Computed values

Crystal	Symmetry	Method	V/N [Å3/atom]	measured
monoclinic ZnTiO3	No. 12	r²SCAN+D3(BJ)	11.1	-
rock-salt ZrC	No. 225	PBE	13.1	volume = 12.98 Å³/atom (298 K, diffraction)
monoclinic Fe5Ni2	No. 12	EAM (force field)	11.5	-
tetragonal BaSrO20	No. 89	PBE+D3(BJ)	13.6	-
AlGaSb2	P-4m2	WC	28.8	-
tetragonal CuPt	No. 123	PET-OMat-S (machine-learned potential)	13.8	-
rhombohedral Pd3PtAs8	No. 148	PET-OMAD-S (machine-learned potential)	17.9	-
thortveitite-type Sc2Si2O7	-	SevenNet-0+D3(BJ) (machine-learned potential)	11.6	volume = 11.47 Å³/atom (diffraction)